Compound  Symmetry  Case  Theory  Remark  Result  observed
CaTa2O6  P4/mmm  on the lattice of SrTa2O6  r2SCAN0  -  calculated energy band gap 4.57 eV  unstrained CaTa2O6 (phase not stated): band gap = 4.0 eV
cubic titania  Fm-3m  -  RPA@r2SCAN  -  structural energy difference relative to the Pbcn form 259.2 meV per atom  -
C40H24S2  P-1  at 2 GPa  SCC-DFTB+LJ (tight binding)  doubtful  CBM effective mass 2.83 m_e  -
Zn2SnAs3  Cm  -  GGA-PBEsol  doubtful: it relaxed to a cell whose proportions differ from the given one's by over 8%  average DOS within approximately ±0.2 eV of the Fermi level 0.396 states/eV per atom  -
W2Co3PtNi2  Pmm2  +0.75% strain applied along the [001] axis  r2SCAN meta-GGA  -  average DOS within approximately ±0.2 eV of the Fermi level 0.727 states/eV per atom; E_strain 0.517 meV per atom; uniaxial stress (tension positive) 1.750 GPa  -
TaWMo2Co12  P-6m2  +2% (0001) biaxial strain  GGA-PBEsol  -  net magnetic moment μ 0.16 Bohr magnetons per atom  -
AgAuSnO2  C2/c  -  r2SCAN meta-GGA  -  mean bond length between the Sn site and its 4 nearest neighbours 2.231 Å  -
TaWIrPt5  Amm2  -  SG4  -  mean atomic volume 15.1 A^3/atom  -
BeMn3Te4  P-4m2  +1.5% uniaxial strain along [110]  SevenNet-l3i5 (machine-learned potential)  -  mean atomic volume 29.9 A^3/atom  -
K2NiBr4  I4/mmm  -  DFT-LDA  doubtful  E_form -1.38 eV atom⁻¹  -
Fe2Pt3Pd7  C2/m  -  PBEsol+DMFT  -  largest screened d-shell local moment in the paramagnetic phase 3.011 Bohr magnetons; largest instantaneous d-shell magnetic moment 3.125 Bohr magnetons  -
TiNbMo2S8  P-6m2  -  r2SCAN+D3(BJ)  -  mean atomic volume 18.5 A^3/atom  -
copper monosulfide  C2/m  -  OFR2  -  average DOS within approximately ±0.2 eV of the Fermi level 0.371 states/eV per atom; average Fermi velocity 4.783 10⁵ m/s  -
HgMoO4  I41/a  -  r2SCAN+rVV10  -  calculated smallest valence-to-conduction band gap at the same k-point 2.048 eV  -
La4Y2Ge3Se3  P-1  -  HISS  -  average DOS within approximately ±0.4 eV of the Fermi level 0.179 states/eV per atom  -
AgIn2F7  R-3m  -2.25% strain applied along the [0001] axis  HSE06 hybrid DFT  doubtful: two programs disagree under PBEsol  calculated smallest valence-to-conduction band gap at the same k-point 2.706 eV  -
Sb2Te3  P21/m  -  DFT-LDA  -  mean atomic volume 32.3 A^3/atom  Sb2Te3 (R-3m): volume = 31.97 Å³/atom (302 K, diffraction)
BeMnS2  I-42d  at 4.5 GPa  mBEEF  -  net magnetic moment μ 0.00 Bohr magnetons per atom  -
RuNiCu3Al5  P4mm  -  HSE06 hybrid DFT  -  mean atomic volume 13.0 A^3/atom  -
CdRuNi2C  P4/mmm  +3% uniaxial strain along [100]  MACE-MPA-0 (machine-learned potential)  -  mean atomic volume 12.4 A^3/atom  -
CoRuAl  I4mm  -  MACE-MPA-0 (machine-learned potential)  -  lowest zone-center optical phonon frequency (negative if imaginary) 146.5 cm-1  -
WAu5  Cmmm  -  GGA-PBEsol  -  E_form 0.34 eV atom⁻¹  -
ordered Mg0.4Hg0.6Te  I-4m2  -  GGA-PBEsol  -  single-crystal elastic constant C33 47.14 GPa; single-crystal elastic constant C44 17.39 GPa; optical transition energy (median) 3.152 eV; Poisson's ratio (Hill) 0.353; aggregate compressional wave velocity VP 2.996 km s⁻¹; polycrystalline transverse sound velocity 1.429 km s⁻¹  -
YSc2As3  I4/mmm  -  GGA-PBEsol  -  mean atomic volume 21.2 A^3/atom  -
Mg2SnSe4  Fd-3m  -  MS0  -  mean atomic volume 24.9 A^3/atom  -
Ga2Sn4BiAs  P1  -  PET-OMat-S (machine-learned potential)  -  polycrystalline shear modulus in the Voigt-Reuss-Hill approximation 18.36 GPa; VRH Young's modulus 47.31 GPa; highest Gamma-point phonon wavenumber of the calculated cell 210.7 cm-1; energy relative to the ordered I-4 structure 4.454 meV per atom; Poisson's ratio (Hill) 0.288; aggregate compressional wave velocity VP 3.295 km s⁻¹  -
BaSrPbF6  Imm2  -1% strain applied along the [100] axis  r2SCAN meta-GGA  -  E_strain 0.514 meV per atom; uniaxial stress (tension positive) -0.726 GPa  -
Nb7Mo  P4/mmm  +1.5% (110) biaxial strain  r2SCAN meta-GGA  -  calculated energy band gap 0.00 eV  -
Fe2Pt3Pd2  C2/m  spins parallel  GGA-PBEsol  -  maximum local spin moment 3.014 Bohr magnetons; average DOS within approximately ±0.4 eV of the Fermi level 1.015 states/eV per atom; DOS spin polarization near EF -23.87 %  -
Zn7CuO8  P4/mmm  -2% (110) biaxial strain  GGA-PBEsol  -  net magnetic moment μ 0.03 Bohr magnetons per atom  -
SrB2S4  R-3  +2% (0001) biaxial strain  HSE06 hybrid DFT  -  calculated energy band gap 4.03 eV  -
neptunyl(VI) fluoride  R-3m  +2% strain applied along the [11-20] axis  MACE-MPA-0+D3(BJ) (machine-learned potential)  -  lowest zone-center optical phonon frequency (negative if imaginary) 129.0 cm-1  -